cubic LaAlO3 in Pm-3m (+2.4% biaxial strain in the (001) plane, other dimensions held) was studied in PW91, where its calculated VBM–CBM gap equals 3.27 eV. In experiments on unstrained LaAlO3 (perovskite), the band gap is 5.6 eV (d-state bandgap). Within DFT (PBEsol), VTaO4 in Cmmm, no. 65 is found to have a lattice constant a of 6.556 Å, a b of 6.659 Å, a c-axis length of 2.996 Å, a theoretical density of 7.513 g/cm³ and an average nearest-neighbor distance of 1.987 Å. In3GaAsSb3 in Pmm2, no. 25 was studied in DFT (PBEsol), where its longest Sb bond length in the first coordination shell equals 2.799 Å. Within SevenNet-0+D3(BJ) (machine-learned potential), In2Ga3N5 in R3m, no. 160 (biaxial ε_∥ = -3.6%, (0001) plane) is found to have a strain energy per atom of 35.08 meV atom⁻¹ and a mean in-plane stress (negative in compression) of -12.51 GPa. Within DFT (PBEsol), BN in P-6m2, no. 187 (remark: doubtful: it includes the strain energy of another functional's geometry) is found to have an enthalpy of formation of -1.32 eV atom⁻¹. When BN (hexagonal (graphite-like), P63/mmc) is measured, the formation enthalpy is -254 kJ/mol. Within PET-OMat-S (machine-learned potential), alpha-Si3N4 in P31c, no. 159 (biaxial ε_∥ = -1%, (0001) plane) is found to have an average volume per atom of 10.5 Å³/atom. In the lab, unstrained Si3N4 (P31c) shows a volume of 10.49 Å³/atom (diffraction). Cd3SeTe2 in I-4m2, no. 119 ([100] axis strained uniaxially by -3.6%) was studied in DFT (PBEsol), where its m_h* (harmonic average over directions) equals 0.102 m_e, its strain energy per atom equals 5.892 meV atom⁻¹ and its uniaxial stress (tension positive) equals -1.560 GPa. Within DFT (PBE), orthorhombic MgSiN2 in Pna21, no. 33 is found to have a lowest optical phonon frequency at Γ (imaginary shown as negative) of 214.0 cm-1, an average ε_∞ of 4.351 and a directionally averaged long-wavelength refractive index of 2.086. MnFeCo3Ni3 in P4mm, no. 99 was studied in MEAM (force field), where its average volume per atom equals 11.2 Å³/atom. TaZrS4 in P2/m, no. 10 was studied in PBE+D3(BJ), where its enthalpy of formation equals -1.41 eV atom⁻¹. HfZrO4 in Pc, no. 7 (biaxial ε_∥ = -2%, (100) plane) was studied in DFT-LDA, where its longest O bond length in the first coordination shell equals 2.199 Å and its out-of-plane strain normal to (100) equals 1.468 %. Within LAK, D022-TiGa3 is found to have a D(E) averaged from about 0.2 eV below to about 0.2 eV above E_F of 0.314 states/eV per atom and an average band velocity magnitude at E_F of 6.288 10⁵ m/s. Ba3Au2 in R-3, no. 148 (at p = 3 GPa) was studied in DFT-LDA, where its D(E) averaged from about 0.4 eV below to about 0.4 eV above E_F equals 0.816 states/eV per atom. FeCo3 in Pmm2 was studied in DFT (PBE), where its D(E) averaged from about 0.2 eV below to about 0.2 eV above E_F equals 1.123 states/eV per atom, its average band velocity magnitude at E_F equals 2.159 10⁵ m/s, its electron spin polarization in an energy window around E_F equals -70.27 % and its largest local spin magnetic moment μ_spin equals 2.488 μ_B. CoFe in P2/c, no. 13 was studied in DFT (PBEsol), where its lattice constant a equals 2.426 Å, its b equals 7.901 Å, its c-axis length equals 4.836 Å, its theoretical density equals 8.726 g/cm³, its average nearest-neighbor distance equals 2.412 Å and its β (conventional cell) equals 109.5 degrees. When CoFe (phase not stated) is measured, the density is 8031 kg/m³. Within mBJ, MgZnO2 in P3m1, no. 156 (biaxial ε_∥ = -1%, (0001) plane) is found to have a calculated direct band gap of 3.315 eV. In the lab, MgZnO2 (alloy, P63mc) shows a band gap of 4.5 eV (film). Within HSE06@PBE, Al2TeSe in R3m, no. 160 is found to have a calculated VBM–CBM gap of 1.58 eV. Within DFT (PBEsol), WTa6 in Fmmm, no. 69 is found to have a theoretical density of 17.35 g/cm³, an average nearest-neighbor distance of 2.796 Å, a lattice constant a of 3.252 Å, a b of 4.639 Å, a c-axis length of 32.23 Å and a mean distance d_avg of the 8 nearest atoms from the Ta site of 2.831 Å. Within DFT (PBE), a 2D sheet of Sb2SeTe2 is found to have an E_vac − E_CBM of 4.23 eV. Within DFT (PBE), Pt3Zn3Sn2 in Pmm2 (+1% biaxial strain in the (010) plane) is found to have a D(E) averaged from about 0.2 eV below to about 0.2 eV above E_F of 0.358 states/eV per atom. TaNbC2 in P4/mmm, no. 123 was studied in r2SCAN meta-GGA, where its stiffness matrix element C13 equals 157.8 GPa, its stiffness matrix element C33 equals 670.5 GPa, its stiffness matrix element C44 equals 179.4 GPa, its Poisson's ratio (Voigt–Reuss–Hill average) equals 0.236, its polycrystalline longitudinal sound velocity equals 7.397 km s⁻¹ and its isotropic aggregate V_S equals 4.348 km s⁻¹. Within DFT (PBEsol), matlockite-type PbFBr is found to have an average volume per atom of 21.6 Å³/atom. In experiments on it, the volume is 22.10 Å³/atom (diffraction). Within MACE-MPA-0 (machine-learned potential), TiRuO4 in P21/c, no. 14 ((010) in-plane biaxial strain of +3%, no out-of-plane cell relaxation) is found to have a strain energy per atom of 28.64 meV atom⁻¹ and a mean in-plane stress (negative in compression) of 14.22 GPa. Na2Cu2TeO6 in C2/m, no. 12 (+1.5% uniaxial deformation along [001], cell otherwise fixed) was studied in DFT (PBEsol) (remark: doubtful), where its electron band mass equals 5.05 m_e.